First-principles data

Q: What does DFT-PBE give for thiogallate-type cadmium thioaluminate (at 6 GPa) (remark: doubtful)?
A: The hole mass (harmonic mean over directions) is 0.557 m_e.

Task: estimate the DFT-PBE result for CoPt (Pm-3m).
Answer: density of states within about 0.2 eV of the Fermi level 1.611 states/eV per atom, spin polarisation near the Fermi level -83.11 % and largest spin moment on one atom 1.933 μB
Measurements on CoPt (P4/mmm) find an ordered moment of 1.7 μB (powder, for Co, neutron diffraction).

Q: What does PET-MAD-S 1.6 (machine-learned potential) give for orthorhombic SnSi5 (tin silicide) (Imm2) (at 2 GPa)?
A: The volume is 21.7 Å³ per atom.

Q: What does DFT (r2SCAN) give for ZnBC (P-6m2)?
A: The volume is 10.7 Å³ per atom.

Task: estimate the PBE+D3(BJ) result for In3GaTeSe3 (P3m1) (+2% uniaxial strain along [0001]).
Answer: calculated band gap 0.47 eV

Q: What does PET-OMat-S (machine-learned potential) give for hexagonal La4TiCAs4 (P-6m2)?
A: The shear modulus (Hill average) is 10.94 GPa, the Young's modulus (Hill average) is 30.54 GPa, the elastic constant C11 is 77.06 GPa, the elastic constant C12 is 69.01 GPa, the elastic constant C13 is 18.29 GPa and the elastic constant C33 is 81.65 GPa.

Q: What does DFT-PBE give for NaBr (Pm-3m)?
A: The mean electron mass is 0.29 electron masses.

Task: estimate the MACE-MPA-0 (machine-learned potential) result for tetragonal Hf4CrN5 (hafnium chromium nitride) (I4/m).
Answer: elastic constant C44 95.71 GPa, Poisson's ratio (Hill average) 0.302, longitudinal speed of sound in a polycrystal 5.499 km/s, transverse speed of sound in a polycrystal 2.931 km/s and elastic Debye temperature 435.8 K